At the RPBE level, the (031) surface of Pd3Sn2Ge (Pnma) shows a DFT-RPBE adsorption energy E_ads of C of 4.10 eV, an adsorption energy of CH3 calculated with the RPBE functional of 0.58 eV and an energy of adsorption of C minus that of CH3 using the Hammer–Hansen–Nørskov revised PBE (RPBE) functional of 3.52 eV.
According to r2SCAN, RhSn (P213) has a mean atomic volume of 17.1 Å^3/atom. Experiment gives it a volume of 16.90 Å³/atom (diffraction).